First-principles data

V3Cr4 in R-3 by r²SCAN -> V/N 12 Å^3/atom
In7GaTe3Se5 in P3m1, +3% biaxial strain in the (0001) plane by MACE-MPA-0+D3(BJ) (machine-learned potential) -> V/N 33 Å^3/atom
HfMnIr2 in Fm-3m by GGA-PBEsol -> V/N 15 Å^3/atom
K2Li4LuScSb4 in C2/m by SevenNet-l3i5 (machine-learned potential) -> V/N 27 Å^3/atom
alpha-silver aluminate by GGA-PBEsol -> V/N 11 Å^3/atom; vs observed: AgAlO2 (P63/mmc): volume = 11.09 Å³/atom (diffraction)
Ni4Rh in I4/m by optPBE-vdW -> V/N 12 Å^3/atom
Sc4PdCo3 in R-3m by GGA-PBEsol -> V/N 15 Å^3/atom
C10H6Ga2F4N4 in C2/m by rVV10 -> V/N 12 Å^3/atom
PrNiGe in P6_3/mmc by GGA-PBEsol -> V/N 19 Å^3/atom
Ta3Sn in Pm-3n, at 2 GPa by MACE-MPA-0 (machine-learned potential) -> V/N 18 Å^3/atom; vs observed: Ta3Sn (Pm-3n) at ambient pressure: volume = 18.36 Å³/atom (diffraction)
YbPt5 in Cm, +2% biaxial strain in the (001) plane by GGA-PBEsol -> V/N 17 Å^3/atom
SiH2Br2 in C2/c by PET-OMat-S+D3(BJ) (machine-learned potential) -> V/N 22 Å^3/atom
rutile vanadium dioxide in P4_2/mnm, +1.5% uniaxial strain along [110] by MACE-MPA-0 (machine-learned potential) -> V/N 10 Å^3/atom; vs observed: unstrained VO2 (P42/mnm): volume = 9.77 Å³/atom (diffraction)
Ta6Al7 in R-3m, -2% uniaxial strain along [11-20] by optPBE-vdW -> V/N 16 Å^3/atom
MnTe2 in Cmce, -1.6% biaxial strain in the (001) plane by rev-vdW-DF2 -> V/N 25 Å^3/atom; vs observed: unstrained MnTe2 (Pa-3): volume = 27.89 Å³/atom (diffraction)
CoNi3Al2 in P4mm by MACE-MPA-0 (machine-learned potential) -> V/N 12 Å^3/atom
MgCd2Hg2Te5 in C2/m, at 2 GPa by GGA-PBEsol -> V/N 26 Å^3/atom
Fe3Pt2Pd3 in P-4m2, +1.5% biaxial strain in the (001) plane by MACE-MPA-0 (machine-learned potential) -> V/N 15 Å^3/atom
C54H58Sn2 in P-1 by rVV10 -> V/N 9 Å^3/atom
Cd2HgZn2Te5 in R3m, R3m order with 10% unlike pairs by GGA-PBEsol -> V/N 32 Å^3/atom
HgBrI in Cmc2_1, at 1 GPa by r²SCAN+D3(BJ) -> V/N 34 Å^3/atom
Pb2Sn2S3Te in Cm by r²SCAN -> V/N 28 Å^3/atom
Nb2Co2GeGa in Pmc21 by r²SCAN -> V/N 14 Å^3/atom
potassium tetrafluoroaurate (KAuF4) in P4/mmm by GGA-PBEsol -> V/N 19 Å^3/atom; vs observed: KAuF4 (I4/mcm): volume = 17.01 Å³/atom (diffraction)
Ba2PbMnO6 in P-3m1, spins parallel by LDA+U -> V/N 15 Å^3/atom
Mg3LaZr2 in P4/mmm by r²SCAN -> V/N 25 Å^3/atom
C18H4F4N4S4 in P-1 by r²SCAN+D3(BJ) -> V/N 12 Å^3/atom; vs observed: volume = 12.15 Å³/atom (93 K, diffraction)
iridium monosilicide (IrSi) in P2_1/c by r²SCAN -> V/N 14 Å^3/atom; vs observed: IrSi (Pnma): volume = 13.99 Å³/atom (diffraction)
Fe3CoPtNi in P4mm by EAM (force field) (remark: doubtful: it relaxed to a cell whose proportions differ from the given one's by over 8%) -> V/N 12 Å^3/atom
CuSi in Immm by r²SCAN+rVV10 -> V/N 14 Å^3/atom
La3YLu2O9 in P3m1 by r²SCAN -> V/N 15 Å^3/atom
RhCo2Ir2Al5 in P4/mmm by optB88-vdW -> V/N 13 Å^3/atom